Computed values

* T1-Mo5Si3: optB86b-vdW formation energy -0.38 eV/atom; vs experiment: formation enthalpy -67 kcal/mol (T1 tetragonal)
* CsCl-type MgY: RPBE volume 28.5 Å³/atom; vs experiment: volume 27.37 Å³/atom (diffraction)
* Ge: revPBE+D3 lattice constant a 5.680 Å; vs experiment: a = 5.66 Å (diamond)
* grossular (Al2Ca3Si3O12): DFT-PBE isotropic shear modulus 96.6 GPa, isotropic Young's modulus 239 GPa, isotropic Poisson's ratio 0.238, elastic constant C11 287 GPa, elastic constant C12 84.6 GPa, elastic constant C13 84.6 GPa; vs experiment: shear modulus 108.9 GPa (cubic garnet, single crystal, Brillouin spectroscopy), Poisson's ratio 0.24 (grossular, isotropic mean value for mineral), C11 318.9 GPa (grossular garnet, single crystal, 300 K), C12 91 GPa (295 K, Brillouin scattering)
* D022 Al3Nb: RPBE lattice constant a 3.876 Å, lattice constant c 8.683 Å; vs experiment: a = 3.845, c = 8.601 Å (D0_22)
* Ir2EuSi2 (space group I4/mmm, tetragonal): DFT-PBEsol formation energy -1.03 eV/atom
* GdN (space group Fm-3m, cubic): HSE06+D3 spin moment of Gd 6.93 μB; vs experiment: GdN (Fm-3m): ordered moment 7 μB (film, 79.4 nm, for Gd, SQUID saturation magnetisation)
* La2Ti2O7 (space group P21): PBE0 static dielectric constant 55.5; vs experiment: static permittivity 46 (perovskite layer, ceramic, 298 K, textured, free permittivity, approximate)
* calcite-type ZnCO3: hybrid DFT (HSE06) calculated band gap 5.80 eV
* EuVO4 (space group I41/amd): r2SCAN+D3 lattice constant a 7.223 Å, lattice constant c 6.349 Å; vs experiment: a = 7.19, c = 6.33 Å (ZrSiO4 type)
* Fe2Ge3 (space group P-4c2, tetragonal): AM05 volume 13.1 Å³/atom
* VCuRb2S4 (space group Fddd, orthorhombic): DFT-PBE formation energy -1.05 eV/atom